Computed values

hybrid DFT (HSE06) run on WSeTe, sheet finished: calculated widest gap near the Fermi level = 1.788 eV, calculated gap between filled and empty levels = 1.788 eV
hybrid DFT (HSE06) run on Ge2SiN4 (P2_1/m, #11), neutral Ge-on-Si antisite defect (Ge_Si), 28-atom simulation cell finished: calculated widest gap near the Fermi level = 4.305 eV, calculated gap between filled and empty levels = 4.305 eV
TPSS run on Al2PAs (R3m), neutral As-on-Al antisite (next to 1 As and 3 P), 28-atom cell finished: calculated widest gap near the Fermi level = 0.644 eV, calculated gap between filled and empty levels = 0.644 eV
mBJ run on aluminum lead tantalum oxide AlPb2TaO6 (Pmm2, #25) finished: calculated widest gap near the Fermi level = 2.399 eV, calculated gap between filled and empty levels = 2.399 eV
rVV10 run on ordered W0.25Mo0.75Te2 (P-6m2, #187), neutral Te monovacancy (V_Te) (site 4 of 4), 36-atom simulation cell finished: calculated widest gap near the Fermi level = 0.386 eV, calculated gap between filled and empty levels = 0.386 eV
HSEsol run on wurtzite MgTe, neutral Te monovacancy (V_Te), 36-atom simulation cell finished: calculated widest gap near the Fermi level = 1.944 eV, calculated gap between filled and empty levels = 1.944 eV [experiment: undoped MgTe (β, wurtzite, P63mc): band gap 3.49 eV (direct)]
DFT-LDA run on wurtzite CdS (P6_3mc, #186) finished: calculated widest gap near the Fermi level = 0.926 eV, calculated gap between filled and empty levels = 0.926 eV [experiment: band gap 2.42 eV (wurtzite, at Γ)]
hybrid DFT (HSE06) run on NbAsO5 (P4/nmm), Mo substituting for As, 1 in 4 finished: calculated widest gap near the Fermi level = 3.146 eV, calculated gap between filled and empty levels = 0.636 eV, net spin moment of the cell = 0.999 μB, largest spin moment on one atom = 0.599 μB
PBE0 run on chalcopyrite MgSiN2 finished: calculated widest gap near the Fermi level = 5.507 eV, calculated gap between filled and empty levels = 5.507 eV [experiment: MgSiN2 (wurtzite-type superstructure, orthorhombic, Pna21): band gap 5.6 eV (powder, X-ray absorption and emission spectroscopy)]
SCAN run on GaAl4Sb5 (Imm2), neutral Sb interstitial, 30-atom cell finished: calculated widest gap near the Fermi level = 0.314 eV, calculated gap between filled and empty levels = 0.000 eV [experiment: Al0.8Ga0.2Sb (alloy, F-43m): band gap 1.49 eV (300 K, cast ingot, p-type 8.6e17 to 2.8e18 cm-3, optical)]
hybrid DFT (HSE06) run on In3PAs2 (P3m1, #156), neutral As monovacancy (V_As) (site 2 of 2), 24-atom simulation cell finished: calculated widest gap near the Fermi level = 0.271 eV, calculated gap between filled and empty levels = 0.000 eV [experiment: undoped In3PAs2 (alloy, F-43m): band gap 0.7 eV (0 K, transmission edge and photoluminescence)]
DFT (PBEsol) run on β-Si3N4 (P63/m), C substituting for N (site 2 of 2), 12.5% C finished: calculated widest gap near the Fermi level = 2.292 eV, calculated gap between filled and empty levels = 0.000 eV [experiment: undoped Si3N4 (amorphous): band gap 5.0 eV (298 K)]